Simulation summary

| compound | space group | system | method | remark | result | experimental value |
|---|---|---|---|---|---|---|
| SiGeO<sub>4</sub> | F-43m | - | GGA-PBEsol | without LO-TO splitting | maximum zone-center phonon frequency (no LO-TO splitting) 1143 1/cm | - |
| Fe<sub>2</sub>Co<sub>3</sub>Ni<sub>3</sub> | P-4m2 | under biaxial strain of +2.25% in the (001) plane, other dimensions fixed | GGA-PBEsol | - | mean nearest-neighbour distance 2.476 angstrom; min. Ni–1NN distance 2.478 angstrom; d<sub>max</sub> from Ni to its first coordination shell 2.533 angstrom | - |
| Re<sub>2</sub>S<sub>3</sub>Te | P3m1 | - | rVV10 | - | formation energy from the elements -0.19 eV/atom | - |
| Ti2AlN3 | P63mc | on the lattice of In2AlN3 | HSE | - | calculated energy band gap 0.00 eV | - |
| PdNiSi2 | Pmn21 | -2.4% biaxial strain in the (010) plane | PET-OMAD-S (machine-learned potential) | - | mean atomic volume 13.0 A^3/atom | - |
| W<sub>3</sub>Mo<sub>2</sub>N<sub>5</sub> | Amm2 | biaxially strained by +1.6% in the (100) plane | optB86b-vdW | - | calculated energy band gap 0.00 eV | - |
| HfSn<sub>3</sub>O<sub>8</sub> | C2/m | - | HSE06@PBE | - | calculated energy band gap 3.71 eV | - |
| CoNiSi4 | C2/m | -3.6% uniaxial strain along [100] | PET-OMat-S (machine-learned potential) | - | energy difference ΔE with respect to the unstrained lattice 9.195 meV per atom; uniaxial stress (tension positive) -6.636 GPa | - |
| sodium hexafluoroarsenate (NaAsF<sub>6</sub>) | R-3 | - | GGA-PBE | doubtful | unit-cell parameter a 5.418 angstrom | a = 5.336, c = 13.979 Å (powder XRD) |
| Zr2WVO8 | Cmmm | - | r2SCAN+rVV10 | - | formation energy from the elements -3.04 eV/atom | - |
| silver indium sulfide (AgInS<sub>2</sub>) | I-42d | at the lattice parameters of AgInSe<sub>2</sub> | HSE | - | calculated energy band gap 1.25 eV | unstrained AgInS2 (chalcopyrite, I-42d): band gap = 1.9 eV |
| Co3NiSi8 | R-3m | -3% biaxial strain in the (0001) plane | GGA-PBEsol | - | density of states N(E) averaged over approximately E<sub>F</sub> ± 0.4 eV 0.256 states/eV per atom; energy difference ΔE with respect to the unstrained lattice 26.50 meV per atom; ⟨σ<sub>∥</sub>⟩ (tension positive) -11.38 GPa | - |